DFT results

| Crystal | Space group | Case | Functional | Remark | Calculated minimum vertical band gap [eV] | experiment |
|---|---|---|---|---|---|---|
| Ti3SiO8 | C2/m | +1% equibiaxial strain in (001) | DFT (r2SCAN) | - | 1.917 | - |
| SnSiO4 | P21 | - | GLLB-SC | doubtful: the k-points may have missed a band edge, or a crossing of bands | 5.262 | - |
| NaLaSn2O6 | I-42m | - | RPBE | - | 2.175 | - |
| h-BN | P63/mmc | - | rev-vdW-DF2 | - | 3.531 | BN (hexagonal (layered), P63/mmc): smallest direct gap 6.42 eV (film, 300 K, photocurrent excitation spectroscopy) |
| BaSrHf2O6 | P4/mmm | - | DFT (LDA) | - | 3.814 | - |
| Na3OCl | Pm-3m | using the Na3OBr cell parameters | HSE06@PBE | - | 3.415 | - |
| AlB3N4 | Pmm2 | pressurized to 1 GPa | HSE06@PBE | - | 4.133 | - |
| Cu2GaAlSe4 | I-4 | - | WC | - | 0.493 | - |